{"formula": "Al5GaP6", "sg": "P31m, #157", "xc": "vdW-DF-C09", "computed smallest valence-to-conduction band gap at the same k-point [eV]": 2.126}
{"formula": "WMoSe4", "sg": "P-6m2, #187", "case": "+1.5% biaxial strain parallel to (0001)", "xc": "PBE+D3(BJ)", "lowest zone-centre optic mode frequency (negative when imaginary) [cm^-1]": 27.83}
{"formula": "Mg2SiO4 (magnesium orthosilicate)", "sg": "P-3m1, #164", "case": "uniaxial strain ε = -1% along [0001]", "xc": "PBEsol", "cell volume per atom [Å³/atom]": 10.4, "measured": "unstrained Mg2SiO4 (Pnma): volume = 10.34 Å³/atom (diffraction)"}
{"formula": "HgCePd", "sg": "P-62m", "xc": "LDA", "N(E) within ~0.2 eV of EF [states/eV per atom]": 2.644, "spin polarisation of the electronic states near the Fermi level [%]": 51.76, "maximum local spin moment [μ_B]": 0.400}
{"formula": "B2 AlRu", "xc": "AM05+SOC", "N(E) within ~0.2 eV of EF [states/eV per atom]": 0.801, "mean Fermi speed [10⁵ m/s]": 5.417}
{"formula": "perovskite MgGeO3", "sg": "Pnma", "case": "+3% uniaxial strain along [001], other dimensions held", "xc": "PBEsol", "effective mass of electrons [m0]": 0.36}
{"formula": "LiAuB2Si2", "sg": "P-3m1, #164", "xc": "TPSS", "remark": "doubtful: it includes the strain energy of another functional's geometry", "enthalpy of formation [eV atom⁻¹]": 0.17}
{"formula": "Sn4S3Se5", "sg": "P3m1, #156", "xc": "LDA", "N(E) within ~0.4 eV of EF [states/eV per atom]": 0.400}